Calculated properties

| Crystal | Space group | Case | Theory | Remark | Result | measured |
|---|---|---|---|---|---|---|
| GeSiO₄ (100) surface | P2₁ | 4.4 Å thick film | PBE+D3(BJ) | doubtful: it includes the strain energy of another functional's geometry | surface formation energy 0.5 J/m^2 | - |
| SiSn | R3m | As dopant on a Sn site (next to 4 Sn), 1 out of 16 | DFT (LDA) | doubtful: it includes the strain energy of another functional's geometry | substitutional energy -0.1 eV | - |
| thallium lead iodide TlPbI₃ | Cmcm | - | PET-OMAD-S (machine-learned potential) | - | V/N 40 Å^3/atom | volume 40.81 Å³/atom (diffraction) |
| Sc₂InAlGaN₅ | C2/m | - | DFT-PBE | doubtful | conduction-band effective mass 0.41 mₑ | - |